According to LDA, NiCoRu in P3m1, #156 has a magnetization M of 0.60 μB/atom.

At the PBE level, ordered Cd0.5Hg0.5Te in P2, #3 (superlattice with a 1 + 1 repeat) shows an average volume per atom of 32.2 A^3/atom.

At the r2SCAN level, WB4 in Immm, #71 shows an average volume per atom of 8.5 A^3/atom. Experimentally, WB4 (P63/mmc) has a volume of 7.42 Å³/atom (diffraction).

At the PBEsol level, RuFeBi2O6 in R3, #146 (superlattice with a 1 + 1 repeat) shows a ΔEf of -1.15 eV/atom.

According to PBEsol, Zn2NiGaSb2 in P-4m2, #115 (superlattice with a 2 + 2 repeat) has an average DOS within approximately ±0.4 eV of the Fermi level of 0.390 states/eV per atom.

According to LDA, an ultrathin sheet of GeC (bilayer, parallel stacking, C over C) has a conduction band minimum below the vacuum level of 3.57 eV.

At the SevenNet-l3i5 (machine-learned potential) level, GaBNAs in P3m1, #156 shows a modulus of rigidity (Hill average) of 38.71 GPa, a Young's modulus (Voigt–Reuss–Hill average) of 101.3 GPa, a second-order elastic constant C11 of 137.4 GPa, a second-order elastic constant C12 of 71.35 GPa, a second-order elastic constant C13 of 48.21 GPa and a second-order elastic constant C33 of 188.1 GPa.

At the optB88-vdW level, Ca2N in R-3m, #166 shows a theoretical electronic band gap of 0.00 eV.

According to rev-vdW-DF2, a sheet of MoTe2 has a conduction band minimum below the vacuum level of 3.97 eV.

According to PET-OMat-S (machine-learned potential), ordered Cd0.5Mg0.5Te in I-42d, #122 has an average volume per atom of 35.4 A^3/atom.

At the PBEsol level, SnZrHf2H8 in R-3m, #166 (superlattice with a 2 + 2 repeat) shows an average volume per atom of 9.9 A^3/atom.

According to PBE, Ruddlesden–Popper Nb2SrLi2O7 in I4/mmm, #139 has a ΔEf of -2.69 eV/atom.

At the RPBE level, CoFe2Ni in P-6m2, #187 shows a magnetization M of 1.84 μB/atom.

According to SCAN, ordered SnPbSeTe0.5S0.5 in P4/mmm, #123 (superlattice with a 2 + 2 repeat) has a theoretical electronic band gap of 0.00 eV.

According to PET-OMat-S (machine-learned potential), VNbZr2Hf2N6 in P3m1, #156 (superlattice with a 1 + 1 repeat) (remark: not the ground state) has a B0 of 244 GPa.

According to PET-OMat-S (machine-learned potential), Sn2WZrSe8 in C2/m, #12 has a ΔEf of -0.54 eV/atom.

According to PBE, Sc4AlGaN6 in P4/mmm (1 + 1 superlattice) (remark: doubtful: it includes the strain energy of another functional's geometry) has a ΔEf of -1.41 eV/atom.

At the SevenNet-l3i5+D3(BJ) (machine-learned potential) level, ordered Hf0.5Zr0.5SnS3Se in P3m1, #156 (superlattice with a 1 + 1 repeat) shows a ΔEf of -1.01 eV/atom.

At the PBEsol level, PbSnSSe in P3m1, #156 (superlattice with a 2 + 2 repeat) (remark: doubtful) shows an average DOS within approximately ±0.4 eV of the Fermi level of 0.121 states/eV per atom.

At the PBE+D3(BJ) level, an ultrathin sheet of HfSTe (double layer, interlayer rotation 180°, Te–Te eclipsed across the interface) shows an average DOS within approximately ±0.2 eV of the Fermi level of 0.229 states/eV per atom and an adhesion energy between the two layers of 0.399 J/m².

At the vdW-DF-cx level, Nb3Au in Pm-3n (remark: doubtful: it includes the strain energy of another functional's geometry) shows a ΔEf of -0.09 eV/atom.

At the r2SCAN level, Bi2Mg2Ca in P-3m1, #164 shows a harmonic mean of the directional hole effective masses of 0.148 mₑ. Experiment gives it a hole mass of 0.46 m_e (single crystal, density-of-states mass from room-temperature Seebeck and Hall data).

At the PBE level, ordered MgCu2Sn0.5Si0.5 in P-3m1, #164 (superlattice with a 2 + 2 repeat) shows a ΔEf of -0.05 eV/atom.

At the SevenNet-0 (machine-learned potential) level, ordered TaAs0.5P0.5 in Cm, #8 shows an average volume per atom of 16.9 A^3/atom.